[PBEsol] K2CuLaCl6 (space group Fm-3m), at 6 GPa: a = 9.934 Å, calculated density = 3.343 g/cm³, mean distance to the closest neighbouring atom = 2.599 Å, shortest Cu–X distance (X in the first shell) = 2.333 Å, maximum first-shell Cu–neighbour separation r_max = 2.333 Å, volume change = -12.32 %
[PBE] sylvite (potassium chloride): a = 6.382 Å, calculated density = 1.905 g/cm³, mean distance to the closest neighbouring atom = 3.191 Å, shortest K–X distance (X in the first shell) = 3.191 Å, maximum first-shell K–neighbour separation r_max = 3.191 Å; vs experiment: a = 6.293 Å (sylvite, rock salt, 298 K, X-ray diffraction), density = 2 g/cm³ (sylvite, specific gravity)
[rev-vdW-DF2] Sn₂Ge₂SSe₂Te (space group No. 6), P = 4.5 GPa: a = 4.335 Å, b-axis lattice constant = 3.981 Å, unit-cell parameter c = 21.83 Å, calculated density = 6.173 g/cm³, mean distance to the closest neighbouring atom = 2.635 Å, shortest Se–X distance (X in the first shell) = 2.538 Å
[PBE] In₂GaS₃ (space group No. 71), +1.5% biaxial strain parallel to (001): a = 3.951 Å, b-axis lattice constant = 5.806 Å, unit-cell parameter c = 11.66 Å, calculated density = 4.913 g/cm³, mean distance to the closest neighbouring atom = 2.742 Å, shortest S–X distance (X in the first shell) = 2.712 Å
[rev-vdW-DF2] In2ClI (space group Amm2), +0.75% uniaxial strain along [010]: a = 4.665 Å, b-axis lattice constant = 4.713 Å, unit-cell parameter c = 12.29 Å, calculated density = 4.818 g/cm³, mean distance to the closest neighbouring atom = 3.015 Å, shortest I–X distance (X in the first shell) = 3.196 Å
[PBEsol] ZrTiO₄ (zirconium titanate) (space group No. 119): a = 3.886 Å, unit-cell parameter c = 10.13 Å, calculated density = 4.409 g/cm³, mean distance to the closest neighbouring atom = 1.978 Å; vs experiment: ZrTiO4 (orthorhombic, Pbcn): density = 5.15 g/cm³ (theoretical density from unit cell)
[PBE] Zn3InGaO6 (space group R3m), +1.5% uniaxial strain along [0001]: a = 3.324 Å, unit-cell parameter c = 42.68 Å, calculated density = 5.813 g/cm³, mean distance to the closest neighbouring atom = 2.013 Å, shortest O–X distance (X in the first shell) = 1.919 Å, maximum first-shell O–neighbour separation r_max = 2.221 Å
[PBE] ScInN₂ (space group No. 123): a = 3.255 Å, unit-cell parameter c = 4.660 Å, calculated density = 6.317 g/cm³, mean distance to the closest neighbouring atom = 2.302 Å
[LDA] Mn₂FeCo (space group No. 47): a = 2.696 Å, b-axis lattice constant = 3.901 Å, unit-cell parameter c = 3.953 Å, calculated density = 8.975 g/cm³, mean distance to the closest neighbouring atom = 2.371 Å, shortest Fe–X distance (X in the first shell) = 2.371 Å
[r2SCAN] Ti3CN2 (space group Cmmm): a = 4.264 Å, b-axis lattice constant = 12.81 Å, unit-cell parameter c = 4.270 Å, calculated density = 5.228 g/cm³, mean distance to the closest neighbouring atom = 2.127 Å
[PBEsol] MoSnSi (space group No. 153), -2% biaxial strain parallel to (0001): a = 4.807 Å, unit-cell parameter c = 7.097 Å, calculated density = 8.514 g/cm³, mean distance to the closest neighbouring atom = 2.715 Å, shortest Mo–X distance (X in the first shell) = 2.698 Å, maximum first-shell Mo–neighbour separation r_max = 2.827 Å
[r2SCAN] HfNb₃O₈ (space group No. 71), +3.6% biaxial strain parallel to (010): a = 6.274 Å, b-axis lattice constant = 6.691 Å, unit-cell parameter c = 7.216 Å, calculated density = 6.416 g/cm³, mean distance to the closest neighbouring atom = 2.052 Å, shortest O–X distance (X in the first shell) = 2.021 Å
[PBE] TiMn₂ (space group No. 194): a = 4.738 Å, unit-cell parameter c = 7.815 Å, calculated density = 6.897 g/cm³, mean distance to the closest neighbouring atom = 2.474 Å; vs experiment: a = 4.833, c = 7.938 Å (diffraction)
[LDA] orthorhombic magnesium germanium nitride (space group No. 33), +2% biaxial strain parallel to (100): a = 5.377 Å, b-axis lattice constant = 6.693 Å, unit-cell parameter c = 5.236 Å, calculated density = 4.404 g/cm³, mean distance to the closest neighbouring atom = 1.912 Å, shortest N–X distance (X in the first shell) = 1.856 Å; vs experiment: MgGeN2 (wurtzite-derived orthorhombic, Pna21): a = 5.494, b = 6.611, c = 5.166 Å (powder, on the paper's own axes); unstrained MgGeN2 (Pna21): density = 4.41 g/cm³ (X-ray density, X-ray powder diffraction)
[PBE] TaNb₂C₃ (space group No. 164), +0.8% biaxial strain parallel to (0001): a = 3.190 Å, unit-cell parameter c = 7.716 Å, calculated density = 9.838 g/cm³, mean distance to the closest neighbouring atom = 2.240 Å, shortest Nb–X distance (X in the first shell) = 2.241 Å, maximum first-shell Nb–neighbour separation r_max = 2.259 Å
[PBE] ZnHgTe₂ (space group No. 160): a = 4.525 Å, unit-cell parameter c = 22.24 Å, calculated density = 6.585 g/cm³, mean distance to the closest neighbouring atom = 2.725 Å, shortest Te–X distance (X in the first shell) = 2.666 Å, maximum first-shell Te–neighbour separation r_max = 2.848 Å
[rev-vdW-DF2] Nb₃MoSe₈ (space group No. 25), +1.5% biaxial strain parallel to (010): a = 3.468 Å, b-axis lattice constant = 12.68 Å, unit-cell parameter c = 6.011 Å, calculated density = 6.322 g/cm³, mean distance to the closest neighbouring atom = 2.591 Å, shortest Mo–X distance (X in the first shell) = 2.566 Å
[PBEsol] Li₈SiGeO₈ (space group No. 38), uniaxial strain ε = +1.6% along [010]: a = 5.937 Å, b-axis lattice constant = 7.790 Å, unit-cell parameter c = 7.286 Å, calculated density = 2.801 g/cm³, mean distance to the closest neighbouring atom = 1.813 Å, shortest Si–X distance (X in the first shell) = 1.655 Å
[PBE] PtPdAuIn (space group No. 25), -1% biaxial strain parallel to (001): a = 3.002 Å, b-axis lattice constant = 3.790 Å, unit-cell parameter c = 6.007 Å, calculated density = 14.90 g/cm³, mean distance to the closest neighbouring atom = 2.836 Å, shortest Pd–X distance (X in the first shell) = 2.835 Å
[PBEsol] Al₇Te₁₀ (space group No. 155): a = 14.41 Å, unit-cell parameter c = 17.89 Å, calculated density = 4.540 g/cm³, mean distance to the closest neighbouring atom = 2.608 Å, shortest Al–X distance (X in the first shell) = 2.564 Å, maximum first-shell Al–neighbour separation r_max = 2.681 Å; vs experiment: a = 14.395, c = 17.932 Å (crystal structure determination)
[rev-vdW-DF2] NiBrI (space group No. 160), -2% biaxial strain parallel to (0001): a = 3.721 Å, unit-cell parameter c = 18.60 Å, calculated density = 5.930 g/cm³, mean distance to the closest neighbouring atom = 2.596 Å, shortest Ni–X distance (X in the first shell) = 2.565 Å, maximum first-shell Ni–neighbour separation r_max = 2.658 Å
[PBE] Li₂PbNAs (space group No. 123), +0.5% biaxial strain parallel to (001): a = 4.187 Å, unit-cell parameter c = 4.722 Å, calculated density = 6.220 g/cm³, mean distance to the closest neighbouring atom = 2.320 Å, shortest Pb–X distance (X in the first shell) = 2.361 Å, maximum first-shell Pb–neighbour separation r_max = 2.361 Å
[PBE] B2 MgAg (space group No. 221): a = 3.333 Å, calculated density = 5.929 g/cm³, mean distance to the closest neighbouring atom = 2.886 Å; vs experiment: a = 3.32 Å (B2), density = 6.111 g/cm³ (beta', single crystal, 77 K)
[r2SCAN] Sn2CGe (space group P-4m2), at 6 GPa: a = 3.846 Å, unit-cell parameter c = 5.546 Å, calculated density = 6.519 g/cm³, mean distance to the closest neighbouring atom = 2.311 Å, shortest Ge–X distance (X in the first shell) = 2.513 Å, maximum first-shell Ge–neighbour separation r_max = 2.513 Å
[r2SCAN] W₂O₃Se₃ (space group No. 35), P = 4 GPa: a = 7.397 Å, b-axis lattice constant = 9.069 Å, unit-cell parameter c = 5.133 Å, calculated density = 6.295 g/cm³, mean distance to the closest neighbouring atom = 2.032 Å
[PBEsol] Au₂CuSn₃ (space group No. 164), uniaxial strain ε = +2% along [1-100]: a = 4.320 Å, unit-cell parameter c = 15.98 Å, calculated density = 10.63 g/cm³, mean distance to the closest neighbouring atom = 2.699 Å, shortest Sn–X distance (X in the first shell) = 2.741 Å, maximum first-shell Sn–neighbour separation r_max = 2.854 Å
[PBE] HfSn₃S₄Se₄, two-dimensional crystal: a = 3.761 Å, b-axis lattice constant = 13.11 Å, mean distance to the closest neighbouring atom = 2.632 Å, separation of the outermost nuclei along the surface normal = 3.317 Å
[PBE] Ag₁₁CuSn₄ (space group No. 25), -1.2% biaxial strain parallel to (001): a = 4.737 Å, b-axis lattice constant = 5.988 Å, unit-cell parameter c = 10.63 Å, calculated density = 9.502 g/cm³, mean distance to the closest neighbouring atom = 2.932 Å, shortest Sn–X distance (X in the first shell) = 2.925 Å
[PBE] LiInF4 (space group R-3m): a = 3.849 Å, unit-cell parameter c = 17.06 Å, calculated density = 4.501 g/cm³, mean distance to the closest neighbouring atom = 2.150 Å
[PBEsol] Sr₂HfZrO₆ (space group No. 87): a = 5.725 Å, unit-cell parameter c = 8.297 Å, calculated density = 6.605 g/cm³, mean distance to the closest neighbouring atom = 2.176 Å
[PBE+D3(BJ)] ZnGeN2 (space group P-6m2), at 1.5 GPa: a = 3.245 Å, unit-cell parameter c = 5.554 Å, calculated density = 5.444 g/cm³, mean distance to the closest neighbouring atom = 1.873 Å, shortest N–X distance (X in the first shell) = 1.873 Å, maximum first-shell N–neighbour separation r_max = 1.873 Å
[PBEsol] MnCoAsBr (space group P3m1), at 4 GPa: a = 3.415 Å, unit-cell parameter c = 6.076 Å, calculated density = 7.271 g/cm³, mean distance to the closest neighbouring atom = 2.406 Å, average of the 7 shortest interatomic distances from the Co site = 2.474 Å